Calculated properties

r2SCAN meta-GGA predicts that wurtzite-structure Al₀.₇₅Sc₀.₂₅N with 16.7% of its cation sites occupied by Ga ((0001) film at 0% biaxial strain, one quasi-random Al28Sc12Ga8N48 cell) (remark: not checked against measurements) has an a of 3.231 angstrom and a unit-cell edge c of 5.064 angstrom.

DFT-LDA gives perovskite-phase SrTiO₃ with Ba occupying 4 of the Sr sites in 8 formula units (one quasi-random cell, (001) film at +1% biaxial strain, space group Ama2, pseudocubic axes a ≤ b) (remark: not checked against measurements; for one orientation of the dopants) a lattice constant a of 3.940 angstrom, a cell parameter along the b axis of 3.940 angstrom, a cell parameter along the c axis of 3.871 angstrom, a cell volume per formula unit of 60.10 Å3 and an average bond angle at the anions bridging octahedra of 174.0 °.

RPBE gives Ta₃Be₂ (space group P4/mbm) a lattice constant a of 6.5515 angstrom and a unit-cell edge length c of 3.3696 angstrom. As measured, it has a = 6.5, c = 3.32 Å (U3Si2 type).

r2SCAN+rVV10 gives the RP-type layered perovskite Ca₃Zr₂O₇ ((001) film at -2% biaxial strain, space group Cmc21, the ideal Ruddlesden-Popper cell's axes a ≤ b) (remark: not checked against measurements) a lattice constant a of 3.950 angstrom, a cell parameter along the b axis of 3.950 angstrom, a cell parameter along the c axis of 20.119 angstrom, a cell volume per formula unit of 156.97 Å3 and an average bond angle at the anions bridging octahedra of 144.9 °.

r2SCAN meta-GGA predicts that Zr₂Ni₂Sn (space group P4/mbm) (remark: the lattice has imaginary phonons at 295 K in one or more functionals) has a lattice constant a of 7.078 angstrom and a unit-cell edge length c of 3.4091 angstrom. In the lab, it shows a = 7.066, c = 3.414 Å (diffraction).

DFT (PBEsol) gives Al–Si co-doped polar o-phase Hf₀.₅Zr₀.₅O₂ (Pca2_1) with Al on 12.5% and Si on 6.25% of cation sites, compensated by vacancies on 3.12% of O sites (stress-free, one quasi-random Hf13Zr13Al4Si2O62 cell) (remark: not checked against measurements; the polar phase is strongly distorted) an a of 5.217 angstrom, a unit-cell edge b of 4.972 angstrom and a unit-cell edge c of 5.014 angstrom.

r2SCAN+rVV10 gives wurtzite-type AlN with In substituting 16.7% of the cations in c-axis-oriented columns (stress-free, Al40In8N48 cell) (remark: not checked against measurements) an a of 3.173 angstrom and a unit-cell edge c of 5.089 angstrom.

r2SCAN meta-GGA predicts that polar orthorhombic (Pca21) Hf0.5Zr0.5O2 with Cd on 3.12% of the cation sites and compensating vacancies on 1.56% of the O sites (stress-free, one quasi-random Zr16Hf15CdO63 cell) (remark: not checked against measurements) has an a of 5.267 angstrom, a unit-cell edge b of 5.053 angstrom and a unit-cell edge c of 5.097 angstrom.

r2SCAN+rVV10 gives wurtzite-structure Al₀.₇₅Sc₀.₂₅N with 4.17% of its cation sites occupied by Lu (stress-free, one quasi-random Al34Sc12Lu2N48 cell) (remark: not checked against measurements) an a of 3.245 angstrom and a unit-cell edge c of 5.017 angstrom.

DFT-LDA predicts that polar o-Hf₀.₅Zr₀.₅O₂ with 6.25% of the cations replaced by Y and 1.56% of the O sites left vacant as compensation ((111) film at +3% biaxial strain, one quasi-random Hf15Zr15Y2O63 cell) (remark: not checked against measurements) has an a of 5.260 angstrom, a unit-cell edge b of 5.078 angstrom and a unit-cell edge c of 5.089 angstrom.

r2SCAN meta-GGA gives cubic Laves phase Al₂Y a lattice constant a of 7.8549 angstrom. When it is measured, a = 7.86 Å (MgCu2 type (C15)).

r2SCAN meta-GGA predicts that ZrO₂ in the polar orthorhombic Pca2_1 phase ((101) film at +1% biaxial strain) (remark: not checked against measurements) has an a of 5.291 angstrom, a unit-cell edge b of 5.123 angstrom and a unit-cell edge c of 5.100 angstrom.

r2SCAN meta-GGA predicts that h-BN-like bulk AlN (layers kept flat) with 8.33 cat.% La overall and alternating La-containing and La-free basal planes (stress-free, Al44La4N48 cell) (remark: not checked against measurements) has an a of 3.410 angstrom and a unit-cell edge c of 4.240 angstrom.

DFT-LDA predicts that TiO₂ with a rutile-type crystal structure ((110) film at -2% biaxial strain, space group Imma, the ideal rutile cell's axes a ≤ b) (remark: not checked against measurements) has a lattice constant a of 4.532 angstrom, a cell parameter along the b axis of 4.532 angstrom, a cell parameter along the c axis of 2.861 angstrom, a cell volume per formula unit of 29.36 Å3 and a largest absolute difference between a cell angle and 90° of 1.8 °.

DFT (PBEsol) gives wurtzite AlN with As on 8.33% of the anion sites (stress-free, Al48N44As4 cell) (remark: not checked against measurements) an a of 3.183 angstrom and a unit-cell edge c of 5.094 angstrom.

DFT (PBEsol) predicts that wurtzite-structure GaN with 8.33% of its cation sites occupied by Lu ((0001) film at -1% biaxial strain, one quasi-random Ga44Lu4N48 cell) (remark: not checked against measurements) has an a of 3.193 angstrom and a unit-cell edge c of 5.248 angstrom.

r2SCAN+rVV10 predicts that Al/Nb co-substituted Pca2₁ Hf₀.₅Zr₀.₅O₂ (Al on 12.5% of cation sites, Nb on 12.5% of cation sites) (stress-free, one quasi-random Hf12Zr12Al4Nb4O64 cell) (remark: not checked against measurements) has an a of 5.291 angstrom, a unit-cell edge b of 4.957 angstrom and a unit-cell edge c of 5.025 angstrom.

DFT (PBEsol) gives polar orthorhombic (Pca21) ZrO2 with La on 6.25% of the cation sites and compensating vacancies on 1.56% of the O sites (stress-free, one quasi-random Zr30La2O63 cell) (remark: not checked against measurements) an a of 5.284 angstrom, a unit-cell edge b of 5.076 angstrom and a unit-cell edge c of 5.116 angstrom.

r2SCAN+rVV10 gives wurtzite-structure AlN with 16.7% of its cation sites occupied by Y (stress-free, one quasi-random Al40Y8N48 cell) (remark: not checked against measurements) an a of 3.224 angstrom and a unit-cell edge c of 5.075 angstrom.

DFT (PBEsol) predicts that wurtzite Al0.75Sc0.25N with Zr on 6.25% of the cation sites and compensating vacancies on 2.08% of the cation sites ((0001) film at -2% biaxial strain, one quasi-random Al32Sc12Zr3N48 cell) (remark: not checked against measurements) has an a of 3.218 angstrom and a unit-cell edge c of 5.031 angstrom.

DFT (PBEsol) gives polar orthorhombic (Pca21) ZrO2 with Sc on 6.25% of the cation sites and compensating vacancies on 1.56% of the O sites ((001) film at +2% biaxial strain, one quasi-random Zr30Sc2O63 cell) (remark: not checked against measurements) an a of 5.351 angstrom, a unit-cell edge b of 5.151 angstrom and a unit-cell edge c of 5.020 angstrom.

r2SCAN+rVV10 gives polar o-HfO₂ with 12.5% of the cations replaced by La and 3.12% of the O sites left vacant as compensation ((111) film at 0% biaxial strain, one quasi-random Hf28La4O62 cell) (remark: not checked against measurements) an a of 5.259 angstrom, a unit-cell edge b of 5.092 angstrom and a unit-cell edge c of 5.155 angstrom.

DFT (PBEsol) gives polar o-ZrO₂ with 3.12% of the cations replaced by Be and 1.56% of the O sites left vacant as compensation ((001) film at 0% biaxial strain, one quasi-random Zr31BeO63 cell) (remark: not checked against measurements) an a of 5.253 angstrom, a unit-cell edge b of 5.069 angstrom and a unit-cell edge c of 5.066 angstrom.

r2SCAN+rVV10 gives the RP-type layered perovskite Sr₃Ti₂O₇ ((001) film at +1% biaxial strain, space group I4/mmm, the ideal Ruddlesden-Popper cell's axes a ≤ b) (remark: not checked against measurements) a lattice constant a of 3.929 angstrom, a cell parameter along the b axis of 3.929 angstrom, a cell parameter along the c axis of 20.162 angstrom, a cell volume per formula unit of 155.66 Å3 and an average bond angle at the anions bridging octahedra of 178.5 °.